Compound & Symmetry & System & Theory & Remark & Result & expt. \\
\hline
GaCu$_2$InO$_4$ & No. 10 & - & GGA-PBE & - & shear modulus (VRH average) 44.85 GPa; isotropic Young's modulus in the Voigt–Reuss–Hill (VRH) scheme 120.8 GPa; Hill-averaged Poisson ratio 0.347; speed of sound (longitudinal, polycrystalline) 5.615 km s⁻¹; v$_t$ (polycrystal) 2.716 km s⁻¹ & - \\
MnCu3 & P4/mmm & - & PET-OMat-S (machine-learned potential) & not the ground state & shear modulus (VRH average) 42.46 GPa; isotropic Young's modulus in the Voigt–Reuss–Hill (VRH) scheme 113.3 GPa; stiffness matrix element C11 156.7 GPa; stiffness matrix element C12 67.13 GPa; stiffness matrix element C13 110.5 GPa; stiffness matrix element C33 148.6 GPa & - \\
Re3Mn3In2C2 & Pmmm & - & PET-OMat-S (machine-learned potential) & not the ground state & shear modulus (VRH average) 81.54 GPa; isotropic Young's modulus in the Voigt–Reuss–Hill (VRH) scheme 207.4 GPa; energy relative to the ordered P4mm structure -21.82 meV/atom & - \\
MoHfCN & No. 160 & - & SevenNet-l3i5 (machine-learned potential) & - & shear modulus (VRH average) 87.24 GPa; isotropic Young's modulus in the Voigt–Reuss–Hill (VRH) scheme 240.6 GPa; stiffness matrix element C11 444.7 GPa; stiffness matrix element C12 290.6 GPa; stiffness matrix element C13 264.4 GPa; stiffness matrix element C33 453.3 GPa & - \\
CrWMoC$_2$ & No. 160 & - & PET-OMat-S (machine-learned potential) & - & shear modulus (VRH average) 78.26 GPa; isotropic Young's modulus in the Voigt–Reuss–Hill (VRH) scheme 214.4 GPa; stiffness matrix element C11 407.2 GPa; stiffness matrix element C12 189.4 GPa; stiffness matrix element C13 219.6 GPa; stiffness matrix element C33 402.8 GPa & - \\
K$_2$LiAs & No. 194 & - & PET-MAD-S 1.6 (machine-learned potential) & - & shear modulus (VRH average) 10.77 GPa; isotropic Young's modulus in the Voigt–Reuss–Hill (VRH) scheme 26.44 GPa; stiffness matrix element C11 35.31 GPa; stiffness matrix element C12 14.87 GPa; stiffness matrix element C13 9.52 GPa; stiffness matrix element C33 17.82 GPa & - \\
gallium antimonide (GaSb) & - & - & GGA-PBEsol & - & shear modulus (VRH average) 30.50 GPa; isotropic Young's modulus in the Voigt–Reuss–Hill (VRH) scheme 76.20 GPa; stiffness matrix element C11 79.64 GPa; stiffness matrix element C12 36.14 GPa; stiffness matrix element C44 38.25 GPa; Hill-averaged Poisson ratio 0.249 & shear modulus 34 GPa (polycrystal, 298 K), Young's modulus 85 GPa (polycrystal, 298 K), C11 88.4 GPa (at 298 K, from ultrasonic wave velocities), C12 40.4 GPa (cubic, 298 K), C44 43.24 GPa (single crystal, 293 K, ultrasonic), Poisson's ratio 0.248 (isotropic average of measured elastic constants) \\
Hf$_3$V$_2$N$_5$ & No. 166 & - & SevenNet-0 (machine-learned potential) & - & shear modulus (VRH average) 70.93 GPa; isotropic Young's modulus in the Voigt–Reuss–Hill (VRH) scheme 194.9 GPa; stiffness matrix element C11 346.7 GPa; stiffness matrix element C12 230.9 GPa; stiffness matrix element C13 198.7 GPa; stiffness matrix element C33 363.8 GPa & - \\
Pd & Fm-3m & - & MACE-MPA-0 (machine-learned potential) & - & shear modulus (VRH average) 46.28 GPa; isotropic Young's modulus in the Voigt–Reuss–Hill (VRH) scheme 125.1 GPa; stiffness matrix element C11 170.7 GPa; stiffness matrix element C12 125.5 GPa; stiffness matrix element C44 74.47 GPa & shear modulus 44.1 GPa (polycrystal, 293 K), Young's modulus 112 GPa (fcc, 298 K), C11 227.1 GPa (fcc, 298 K), C12 176.04 GPa (fcc, single crystal, 300 K, adiabatic), C44 71.73 GPa (cubic, single crystal, 300 K) \\
half-Heusler ScNiSb & - & - & GGA-PBE & - & shear modulus (VRH average) 67.17 GPa; isotropic Young's modulus in the Voigt–Reuss–Hill (VRH) scheme 165.9 GPa; stiffness matrix element C11 197.1 GPa; stiffness matrix element C12 57.91 GPa; stiffness matrix element C44 65.60 GPa & - \\
CsCl-type InRh & - & - & PET-OMat-S (machine-learned potential) & - & shear modulus (VRH average) 34.08 GPa; isotropic Young's modulus in the Voigt–Reuss–Hill (VRH) scheme 94.72 GPa; stiffness matrix element C11 157.1 GPa; stiffness matrix element C12 136.4 GPa; stiffness matrix element C44 71.25 GPa; Hill-averaged Poisson ratio 0.390 & - \\
Rb$_2$NaYF$_6$ & No. 225 & lattice parameters set to Cs$_2$NaYF$_6$ values & PET-MAD-S 1.6+D3(BJ) (machine-learned potential) & - & shear modulus (VRH average) 19.71 GPa; isotropic Young's modulus in the Voigt–Reuss–Hill (VRH) scheme 48.28 GPa; stiffness matrix element C11 61.04 GPa; stiffness matrix element C12 13.36 GPa; stiffness matrix element C44 17.35 GPa; Hill-averaged Poisson ratio 0.225 & - \\
CsBiO$_3$ & No. 221 & - & DFT-LDA & - & shear modulus (VRH average) 66.29 GPa; isotropic Young's modulus in the Voigt–Reuss–Hill (VRH) scheme 160.7 GPa; stiffness matrix element C11 198.9 GPa; stiffness matrix element C12 40.02 GPa; stiffness matrix element C44 58.74 GPa; Hill-averaged Poisson ratio 0.212 & - \\
Al$_2$AsSb & No. 21 & - & PET-OMat-S (machine-learned potential) & - & shear modulus (VRH average) 33.76 GPa; isotropic Young's modulus in the Voigt–Reuss–Hill (VRH) scheme 84.68 GPa; Hill-averaged Poisson ratio 0.254; calculated Vickers hardness (empirical relation) 5.098 GPa; speed of sound (longitudinal, polycrystalline) 5.125 km s⁻¹; v$_t$ (polycrystal) 2.942 km s⁻¹ & - \\
Al2LaO6Y & P-3m1, #164 & fixed YLuAl2O6 cell & MACE-MPA-0 (machine-learned potential) & - & shear modulus (VRH average) 64.08 GPa; isotropic Young's modulus in the Voigt–Reuss–Hill (VRH) scheme 174.8 GPa; stiffness matrix element C11 243.9 GPa; stiffness matrix element C12 182.7 GPa; stiffness matrix element C13 190.4 GPa; stiffness matrix element C33 356.3 GPa & - \\
GaAlAsSb & Pm & - & SevenNet-0 (machine-learned potential) & - & shear modulus (VRH average) 19.68 GPa; isotropic Young's modulus in the Voigt–Reuss–Hill (VRH) scheme 52.07 GPa & - \\
Cd$_2$ZnSeTe$_2$ & No. 156 & - & PET-OMAD-S (machine-learned potential) & - & shear modulus (VRH average) 16.05 GPa; isotropic Young's modulus in the Voigt–Reuss–Hill (VRH) scheme 43.14 GPa; stiffness matrix element C11 71.11 GPa; stiffness matrix element C12 34.36 GPa; stiffness matrix element C13 31.22 GPa; stiffness matrix element C33 78.44 GPa & - \\
Zn$_6$WO$_8$ & No. 225 & - & r²SCAN & doubtful & shear modulus (VRH average) 45.44 GPa; isotropic Young's modulus in the Voigt–Reuss–Hill (VRH) scheme 122.0 GPa; stiffness matrix element C11 168.1 GPa; stiffness matrix element C12 109.2 GPa; stiffness matrix element C44 60.76 GPa; Hill-averaged Poisson ratio 0.342 & - \\
Sr2HfNbO6 & P4/mmm, No. 123 & - & SevenNet-0 (machine-learned potential) & - & shear modulus (VRH average) 71.96 GPa; isotropic Young's modulus in the Voigt–Reuss–Hill (VRH) scheme 187.9 GPa; stiffness matrix element C11 303.5 GPa; stiffness matrix element C12 85.73 GPa; stiffness matrix element C13 91.12 GPa; stiffness matrix element C33 305.0 GPa & - \\
Ca$_3$ZnO$_4$ & No. 221 & - & SevenNet-l3i5 (machine-learned potential) & - & shear modulus (VRH average) 69.66 GPa; isotropic Young's modulus in the Voigt–Reuss–Hill (VRH) scheme 174.5 GPa; stiffness matrix element C11 210.9 GPa; stiffness matrix element C12 70.74 GPa; stiffness matrix element C44 69.38 GPa & - \\
In$_2$GaNSb$_2$ & No. 44 & - & PET-OMat-S (machine-learned potential) & doubtful: it relaxed to a cell whose proportions differ from the given one's by over 8% & shear modulus (VRH average) 17.11 GPa; isotropic Young's modulus in the Voigt–Reuss–Hill (VRH) scheme 45.84 GPa; Hill-averaged Poisson ratio 0.340; speed of sound (longitudinal, polycrystalline) 3.395 km s⁻¹; v$_t$ (polycrystal) 1.672 km s⁻¹; Debye characteristic temperature from elastic data 190.7 K & - \\
germanium monosulfide (GeS) & No. 225 & lattice parameters set to GeSe values & rev-vdW-DF2 & - & shear modulus (VRH average) 36.65 GPa; isotropic Young's modulus in the Voigt–Reuss–Hill (VRH) scheme 83.29 GPa; stiffness matrix element C11 100.3 GPa; stiffness matrix element C12 7.09 GPa; stiffness matrix element C44 31.20 GPa & - \\
rock salt germanium selenide & - & - & PBE+SOC & - & shear modulus (VRH average) 43.50 GPa; isotropic Young's modulus in the Voigt–Reuss–Hill (VRH) scheme 104.6 GPa; stiffness matrix element C11 158.8 GPa; stiffness matrix element C12 8.60 GPa; stiffness matrix element C44 29.67 GPa; Hill-averaged Poisson ratio 0.203 & - \\
MgZnO$_2$ & No. 166 & - & GGA-PBE & - & shear modulus (VRH average) 72.23 GPa; isotropic Young's modulus in the Voigt–Reuss–Hill (VRH) scheme 187.2 GPa; structural energy difference relative to the Cm form 32.80 meV/atom & - \\
MgCoO$_2$ & No. 40 & - & rigid-ion Morse (force field) & - & shear modulus (VRH average) 18.42 GPa; isotropic Young's modulus in the Voigt–Reuss–Hill (VRH) scheme 52.26 GPa & - \\
wurtzite cadmium telluride & - & - & PET-OMAD-S (machine-learned potential) & - & shear modulus (VRH average) 13.05 GPa; isotropic Young's modulus in the Voigt–Reuss–Hill (VRH) scheme 35.34 GPa; stiffness matrix element C11 57.93 GPa; stiffness matrix element C12 33.95 GPa; stiffness matrix element C13 27.89 GPa; stiffness matrix element C33 68.59 GPa & CdTe (F-43m): shear modulus 14.2 GPa; CdTe (cubic, F-43m): Young's modulus 36.52 GPa \\
InGa$_3$AlN$_5$ & No. 1 & 80% unlike-species pairs, P1 ordering & GFN1-xTB (tight binding) & - & shear modulus (VRH average) 46.06 GPa; isotropic Young's modulus in the Voigt–Reuss–Hill (VRH) scheme 118.9 GPa; max. Γ phonon freq. (computed cell) 516.2 cm-1; energy relative to the ordered Cm structure -9.493 meV/atom & - \\
Ba5Cl2Br8 & P4/n & - & PET-OMAD-S (machine-learned potential) & - & shear modulus (VRH average) 10.35 GPa; isotropic Young's modulus in the Voigt–Reuss–Hill (VRH) scheme 27.13 GPa; stiffness matrix element C11 45.27 GPa; stiffness matrix element C12 22.52 GPa; stiffness matrix element C13 18.05 GPa; stiffness matrix element C33 23.40 GPa & - \\
In$_3$Ga$_2$AlSb$_6$ & No. 21 & - & GGA-PBEsol & - & shear modulus (VRH average) 24.06 GPa; isotropic Young's modulus in the Voigt–Reuss–Hill (VRH) scheme 61.54 GPa; Hill-averaged Poisson ratio 0.279; calculated Vickers hardness (empirical relation) 3.634 GPa; speed of sound (longitudinal, polycrystalline) 3.799 km s⁻¹; v$_t$ (polycrystal) 2.104 km s⁻¹ & - \\
1T-platinum disulfide & - & lattice parameters set to PtSe$_2$ values & PBE+D3(BJ) & - & shear modulus (VRH average) 29.44 GPa; isotropic Young's modulus in the Voigt–Reuss–Hill (VRH) scheme 63.09 GPa; stiffness matrix element C11 156.7 GPa; stiffness matrix element C12 19.23 GPa; stiffness matrix element C13 3.03 GPa & - \\
lutetium scandate (LuScO$_3$) & No. 12 & - & MACE-MPA-0 (machine-learned potential) & - & shear modulus (VRH average) 54.31 GPa; isotropic Young's modulus in the Voigt–Reuss–Hill (VRH) scheme 144.4 GPa & - \\
CoNi$_3$CuAl$_5$ & No. 99 & - & SevenNet-0 (machine-learned potential) & - & shear modulus (VRH average) 35.31 GPa; isotropic Young's modulus in the Voigt–Reuss–Hill (VRH) scheme 98.09 GPa; stiffness matrix element C11 175.2 GPa; stiffness matrix element C12 134.7 GPa; stiffness matrix element C13 134.8 GPa; stiffness matrix element C33 168.0 GPa & - \\